Calculated properties

| compound | symmetry | case | method | remark | result | experimental value |
|---|---|---|---|---|---|---|
| tetragonal Ga2Se3 | I41md, tetragonal | (001) in-plane biaxial strain of +2.4% | PBEsol+D3(BJ) | - | computed direct gap E_g,dir 1.734 eV | unstrained Ga2Se3 (α, sphalerite, F-43m): smallest direct gap 2.1 eV |
| tetragonal LiIn2SbS2 | I-4m2, tetragonal | - | DFT (PBEsol) | - | second-order elastic constant C44 23.59 GPa; Poisson's ratio ν_H in the Hill approximation 0.306; speed of sound (longitudinal, polycrystalline) 3.648 km/s; aggregate shear-wave velocity V_S 1.929 km/s; Debye temperature from elastic wave velocities 217.0 K | - |
| monoclinic CdHgZnSe3 | Cm, monoclinic | - | DFT (PBEsol) | - | cell volume per atom 26.4 Å^3/atom | - |
| orthorhombic WRu | Cmmm, orthorhombic | - | r2SCAN meta-GGA | - | electronic density of states near the Fermi level (within about 0.2 eV) 0.439 states/eV per atom; mean Fermi velocity ⟨v_F⟩ 4.924 10⁵ m/s; Drude ħω_p (rms average over x, y and z) 4.742 eV; ⟨ρλ⟩ (orientational average) 12.72 10⁻¹⁶ Ω m² | - |
| triclinic ordered Ba0.5Ca0.5PAs | P-1, triclinic | - | r2SCAN meta-GGA | - | cell volume per atom 25.2 Å^3/atom | - |
| trigonal Sn3Bi2Se6 | P-31m, trigonal | - | DFT (PBEsol) | - | electronic density of states near the Fermi level (within about 0.4 eV) 0.156 states/eV per atom; isotropic shear modulus μ (Hill approximation) 18.79 GPa; Young's modulus (Voigt–Reuss–Hill average) 48.83 GPa; second-order elastic constant C11 53.69 GPa; second-order elastic constant C12 26.47 GPa; second-order elastic constant C13 33.47 GPa | - |
| hexagonal IrRu3 | P63/mmc, hexagonal | - | PBEsol+DMFT | - | max. long-lived d moment (PM state) 0.094 μB; maximum instantaneous local moment of a d shell 1.579 μB; m*/m_band 1.149 | - |
| orthorhombic RuGa2 | Fddd, orthorhombic | - | r2SCAN meta-GGA | without LO-TO splitting | highest optical phonon frequency at Γ 293 cm^-1 | - |
| cubic MgScNi4 | F-43m, cubic | - | LAK | - | heat of formation -0.29 eV per atom | - |
| Ag4HF3 | Pm-3m | - | r2SCAN meta-GGA | without LO-TO splitting | highest optical phonon frequency at Γ 297 cm^-1 | - |
| rhombohedral NiWF6 | R-3, rhombohedral | - | r2SCAN+rVV10 | - | cell volume per atom 12.2 Å^3/atom | - |
| InAlB2N4 | Pm | on the lattice of GaAlB2N4 | DFT (PBEsol) | - | computed band gap 2.60 eV | - |
| orthorhombic In4GaBP6 | C222, orthorhombic | - | DFT (PBEsol) | - | cell volume per atom 21.7 Å^3/atom | - |
| famatinite Cu3SbS4 | - | - | r2SCAN meta-GGA | - | cell volume per atom 19.4 Å^3/atom | volume 19.55 Å³/atom (diffraction) |
| Ga5N2As3 | R3m | on the lattice of Ga5N2P3 | DFT (PBEsol) | without LO-TO splitting | highest optical phonon frequency at Γ 643 cm^-1 | - |
| CsB2NbO6 | R-3m | - | DFT (PBEsol) | - | Debye temperature from elastic wave velocities 414.2 K | - |
| hexagonal CuSnAs | P63mc, hexagonal | - | DFT-LDA | - | heat of formation 0.06 eV per atom | - |
| trigonal In4B2As3Sb3 | P3m1, trigonal | - | DFT (PBEsol) | - | B_0 53 GPa | - |
| tetragonal TaW7 | P4/mmm, tetragonal | - | MACE-MPA-0 (machine-learned potential) | without LO-TO splitting | highest optical phonon frequency at Γ 206 cm^-1 | - |
| SnSi3 | R3m | +0.8% biaxial strain in the (0001) plane | B1WC | - | computed direct gap E_g,dir 1.033 eV | - |
| hexagonal close-packed Ti | - | uniaxially strained by -2.4% along [1-100], zero transverse strain | vdW-DF3-opt2 | - | electronic density of states near the Fermi level (within about 0.2 eV) 1.136 states/eV per atom; mean Fermi velocity ⟨v_F⟩ 2.693 10⁵ m/s; strain-induced change in total energy 6.197 meV/atom; applied uniaxial stress (σ > 0 for tension) -4.689 GPa | - |
| beta-Li3N | P63/mmc, hexagonal | - | PBEsol+D3(BJ) | - | cell volume per atom 8.1 Å^3/atom | Li3N (P6/mmm): volume 11.36 Å³/atom (diffraction) |
| trigonal NbPtS3Se | P3m1, trigonal | - | HSE06+D3(BJ) | - | lowest optical phonon frequency at Γ (imaginary shown as negative) 24.53 cm^-1 | - |
| tetragonal ordered PtAl0.5Ga0.5Ge | P-4m2, tetragonal | - | PET-OMat-S (machine-learned potential) | - | maximum phonon frequency at Γ (simulation cell) 270.5 cm^-1; PtGaGe–PtAlGe mixing energy (F-43m endmembers as reference) -1.211 meV/atom | - |